Computed values

BaS3 (P-421m) (+1% biaxial strain in the (001) plane) was studied in revPBE0, where its calculated energy band gap equals 3.3 eV. In experiments on BaS3 (P-421m), the band gap is 2.6 eV (film, 295 K, optical transmission).
ordered Sn2Te0.5S2.5 (Cm, #8) was studied in r²SCAN+rVV10 (remark: doubtful: the cell and its end members may not have kept one structure), where its alloy formation enthalpy from the P-3m1 parent compounds Sn2Te3 and Sn2S3 equals 13.37 meV per atom.
Sr2PdGe (Amm2, #38) was studied in r²SCAN+SOC, where its density of states within about 0.2 eV of the Fermi energy equals 0.511 states/eV per atom and its Fermi-surface average of vF equals 3.767 10⁵ m/s.
GeSe (Pmn2_1, #31) was studied in LDA (remark: doubtful), where its cell volume per atom equals 21 Å^3/atom. When GeSe (Pnma) is measured, the volume is 22.57 Å³/atom (diffraction).
BaPbMo2O8 (I-4, #82) was studied in PBEsol, where its isotropic aggregate VP equals 4.059 km/s, its transverse acoustic velocity vT in polycrystalline form equals 1.920 km/s and its Debye temperature ΘD from the average sound velocity equals 257.9 K.
Within HSE06, RbTlSn2Cl6 (R3, #146) (fixed RbTlPb2Cl6 cell) is found to have a softest optical mode frequency at q = 0 (negative if unstable) of 34.34 1/cm.
Within HSE06, Si5C (P3m1) (on the lattice of Ge5C) is found to have a density of states within about 0.2 eV of the Fermi energy of 0.024 states/eV per atom.
Within PBEsol, Ru5Ag3 (Amm2) is found to have a cell volume per atom of 15 Å^3/atom.
BeHgS2 (P-4m2, #115) was studied in LDA (remark: without LO-TO splitting), where its highest optical phonon frequency at Γ equals 543 1/cm.
Li2Nb2Se3O (P3m1, #156) was studied in HSE06, where its cell volume per atom equals 16 Å^3/atom.
Within HSE06, Cu2ZrP2 (P-3m1, #164) (+1.5% [0001] uniaxial strain) is found to have a density of states within about 0.2 eV of the Fermi energy of 0.092 states/eV per atom, an E(ε) − E(0) of 2.080 meV per atom and a uniaxial stress (tension positive) of 2.852 GPa.
Within r2SCAN, Sc2S (P4/nmm, #129) is found to have an a of 3.662 Å, a c of 9.174 Å, a density of 3.292 g/cc, a mean NN distance of 2.546 Å, a shortest bond length from Sc to its first coordination sphere of 2.535 Å and a maximum first-shell bond length around scandium of 2.596 Å.
BaNbNiAs2 (I-4m2) was studied in HSE06 (remark: doubtful: it includes the strain energy of another functional's geometry), where its formation energy from the elements equals -0.8 eV/atom.
Within PBEsol, ZrTaPd10 (C2/m, #12) is found to have a formation energy from the elements of -0.5 eV/atom.
Within PBEsol, K3Bi3TeS2Se3 (Cm, #8) (remark: doubtful) is found to have an orientationally averaged electronic relative permittivity εr,∞ of 9.263 and a zero-frequency electronic refractive index (directional average) of 3.043.
Within HSE12s, NiCN2 (Cmcm, #63) is found to have a calculated energy band gap of 4.0 eV.
epsilon-TiO (+1.5% (0001) biaxial strain) was studied in r2SCAN, where its density of states within about 0.2 eV of the Fermi energy equals 0.117 states/eV per atom, its E(ε) − E(0) equals 6.628 meV per atom and its average in-plane normal stress (+ tensile, − compressive) equals 6.628 GPa.
Within PET-MAD-S 1.6 (machine-learned potential), BeZn4S4Te (R3m, #160) (-2.4% [11-20] uniaxial strain) (remark: without LO-TO splitting) is found to have a highest optical phonon frequency at Γ of 614 1/cm.
CdAl4As4S (R3m, #160) (-1% (10-10) biaxial strain) was studied in r2SCAN, where its static k value equals 10.
BiSb3P4S4 (P1) was studied in vdW-DF-cx (remark: doubtful: it includes the strain energy of another functional's geometry), where its formation energy from the elements equals -0.1 eV/atom.
AgGaTe2 (R3m) was studied in HSE06 (remark: without LO-TO splitting), where its highest optical phonon frequency at Γ equals 236 1/cm.
Zn2P (C2/m) was studied in r2SCAN, where its calculated energy band gap equals 0.0 eV.
Within HSE06, Ca2CuO3 (Immm, #71) (+2% biaxial strain parallel to (100), zero out-of-plane strain) is found to have a softest optical mode frequency at q = 0 (negative if unstable) of 153.1 1/cm.
Within PET-OMAD-S (machine-learned potential), AgInSe2 (R-3m, #166) (-0.75% [1-100] uniaxial strain) is found to have a cell volume per atom of 22 Å^3/atom. When unstrained AgInSe2 (I-42d) is measured, the volume is 27.00 Å³/atom (diffraction).
Within r2SCAN, ZnO (I4/m, #87) is found to have an a of 8.197 Å, a c of 3.338 Å, a density of 4.821 g/cc and a mean NN distance of 1.897 Å. In experiments on ZnO (zincite, P63mc), the density is 5.67 g/cm³.
Within r2SCAN, YNbN2 (P63/mmc) (+1.5% biaxial strain in the (0001) plane) is found to have a cell volume per atom of 12 Å^3/atom.
HfZrS3Te (Cm) (+1.5% biaxial strain in the (100) plane, other dimensions held) was studied in r²SCAN+D3(BJ), where its calculated minimum vertical band gap equals 0.485 eV.
Within HSEsol, pyrochlore Lu2Ti2O7 is found to have a calculated minimum vertical band gap of 4.301 eV.
LaPdGe2Si (I4mm) (-2% biaxial strain in the (100) plane) was studied in MACE-MPA-0 (machine-learned potential), where its E(ε) − E(0) equals 7.550 meV per atom and its average in-plane normal stress (+ tensile, − compressive) equals -3.109 GPa.
CaOsRuO6 (P312, #149) was studied in LAK, where its max. atomic spin moment ms equals 0.000 μB.
Within SevenNet-0 (machine-learned potential), RuMo5Al2 (P-4m2, #115) is found to have an isotropic shear modulus μ (Hill approximation) of 75.89 GPa, a VRH-averaged elastic modulus E of 206.0 GPa, a C11 of 384.1 GPa, a C12 of 178.1 GPa, a C13 of 161.4 GPa and a C33 of 398.6 GPa.
ZnCu3O4 (Pmm2, #25) was studied in MS-PBEl, where its density of states within about 0.2 eV of the Fermi energy equals 0.232 states/eV per atom, its spin polarization around the Fermi energy equals 12.65 % and its max. atomic spin moment ms equals 0.589 μB.